DFT results

crystal, space group, case, theory, remark, result, measured
monoclinic yttrium scandium nitride YSc2N3, #12, -, r²SCAN, -, calculated E_g (direct) 1.125 eV, -
Co3Cu3Cd2N2, P-4m2, -, GGA-PBE, -, mean atomic volume 11.9 A^3/atom, -
hexagonal trisodium arsenide, #194, -, CHGNet 0.3.0 (machine-learned potential), -, bulk modulus 18 GPa, bulk modulus 24.5 GPa (α)
orthorhombic Al4Sb3As, #38, -, GGA-PBE, -, CBM effective mass 0.09 mₑ, -
rock-salt tin(II) selenide, #225, -, GGA-PBEsol, -, mean atomic volume 26.3 A^3/atom, volume 27.27 Å³/atom (diffraction)
orthorhombic PdAsSe, #71, -, PBE+D3(BJ), -, first-shell Pd bond distance (max.) 2.868 Å, -
tetragonal intermetallic RuPd, #123, in the unit cell of MnPd, GGA-PBE, -, average nearest-neighbour interatomic distance 2.717 Å; mean Ru-site bond distance (CN = 12) 2.760 Å, -
Ag2SO4, Fddd, on the lattice of Na2SO4, GGA-PBEsol, doubtful, ε(0) 8.6, -